Within OFR2, a neutral gold antisite on the zirconium site in Zn3AuNiRhZr3 (P3, trigonal) (27-atom cell, chemical potentials of the pure elements) (remark: doubtful: it includes the strain energy of another functional's geometry) is found to have a formation energy of 1.64 eV.
GdVO3 (Pnma) was studied in DFT-PBEsol (remark: not the ground state), where its lattice constant a equals 5.577 Å, its lattice constant b equals 7.585 Å, its lattice constant c equals 5.269 Å, its density equals 7.635 g/cm³, its mean distance to the nearest neighbour equals 2.040 Å and its shortest distance between two atoms equals 1.976 Å. Experiment gives it a = 5.589, b = 7.632, c = 5.339 Å (295 K, on the paper's own axes) and a density of 7.41 g/cm³ (perovskite, from unit-cell volume).
Within DFT-PBEsol, Pb substituting for Sn (8-fold site) in La2Rh4AgSn3 (C222) (1 in 9) is found to have a density of states within about 0.4 eV of the Fermi level of 0.573 states/eV per atom.
P substituting for Se in InSbSe2 (R-3m) (1 in 14) was studied in DFT (r2SCAN), where its substitution energy equals 0.76 eV.
A neutral Pt-on-Ni antisite (next to 6 Ni and 6 Pt) in NiPt (P2/m) (36-atom cell, Ni-rich) was studied in DFT (r2SCAN), where its formation energy equals 0.22 eV.
Silicon-site titanium in chalcopyrite-type ZnSiP2 (1 in every 10 substituted) was studied in hybrid DFT (HSE06), where its calculated widest gap near the Fermi level equals 1.845 eV and its calculated gap between filled and empty levels equals 1.845 eV. Experiment gives undoped ZnSiP2 (I-42d) a band gap of 2.14 eV (124 K, pseudodirect or indirect, weak, E perpendicular to c, possibly defect-related, absorption).
Within DFT (r2SCAN), a neutral Cu-on-Al antisite in Nb2Cu3Al (P63/mmc) (36-atom cell) is found to have a density of states within about 0.4 eV of the Fermi level of 0.789 states/eV per atom, a spin polarisation near the Fermi level of -36.86 %, a net spin moment of the cell of 10.84 μB and a largest spin moment on one atom of 0.752 μB.
GaIrBaO6 (P312, trigonal) was studied in DFT-PBEsol, where its volume equals 14.6 Å³ per atom.
Within PET-MAD-S 1.6 (machine-learned potential), phosphorus-site silicon in NiAs-type AlP (P6_3/mmc, hexagonal) (1 in every 24 substituted) is found to have a substitution energy of 1.93 eV.
Within hybrid DFT (HSE06), ramsdellite TiO2(1 0 0) surface (18.8 Å thick film) (remark: doubtful: it includes the strain energy of another functional's geometry) is found to have a surface energy of 0.53 J/m². As measured, TiO2 (rutile, P42/mnm) has a mean surface energy of 2.2 J/m² (anhydrous surface).
Within DFT (r2SCAN), SnAgBa(1 0 0) surface (P4/nmm, tetragonal) (12.2 Å thick film) (remark: doubtful) is found to have a density of states within about 0.2 eV of the Fermi level of 0.479 states/eV per atom.
Within DFT (r2SCAN), Cr2NbSe6 (C2/m, monoclinic) (remark: doubtful: it includes the strain energy of another functional's geometry) is found to have a formation energy of -0.78 eV per atom.
Neutral interstitial yttrium in Y8NSe3S3 (R-3m, rhombohedral) (30-site supercell) was studied in DFT-PBEsol, where its density of states within about 0.4 eV of the Fermi level equals 0.435 states/eV per atom.
Ag2HfCl6 (P-31m) was studied in SevenNet-l3i5+D3(BJ) (machine-learned potential), where its bulk modulus equals 17 GPa.
Al4Ti2Y(1 0 0) surface (I4/mmm, tetragonal) (10.3 Å thick film) was studied in BLYP, where its density of states within about 0.2 eV of the Fermi level equals 1.115 states/eV per atom.
Within r²SCAN+D3(BJ), AlGa2NP2 (I-4m2, tetragonal) is found to have a formation energy of -0.44 eV per atom.
Sulfur-site bromine (site 2 of 5) in Hf4S5Se2Te (Cm, monoclinic) (1 in every 20 substituted) was studied in vdW-DF-C09, where its density of states within about 0.4 eV of the Fermi level equals 0.232 states/eV per atom.
Co3Fe5 (Im-3m, cubic) was studied in DFT-PBEsol, where its net magnetic moment equals 2.27 μB per atom.
Within r²SCAN+rVV10, nickel-site copper in AlNi2V (P4/mmm, tetragonal) (1 in every 16 substituted) is found to have a density of states within about 0.4 eV of the Fermi level of 0.855 states/eV per atom.
Within r²SCAN+rVV10, Pb substituting for Al in GaAlS2Se (Cm) (1 in 6) (remark: doubtful: it includes the strain energy of another functional's geometry) is found to have a substitution energy of 2.93 eV.
Within DFT (r2SCAN), Pt2GeBi(0 1 0) surface (Pbcm, orthorhombic) (10.9 Å thick film) is found to have a density of states within about 0.2 eV of the Fermi level of 0.476 states/eV per atom.
Within MACE-MPA-0 (machine-learned potential), Ni2Cu3Ag3Al2 (Pm) is found to have a bulk modulus of 107 GPa.
ZrCu2S3 (Cm, monoclinic) was studied in OFR2, where its calculated band gap equals 0.41 eV.
Within DFT (r2SCAN), a neutral C interstitial in Ca2In8Ga (P4/mmm) (33-atom cell) is found to have a density of states within about 0.4 eV of the Fermi level of 0.417 states/eV per atom.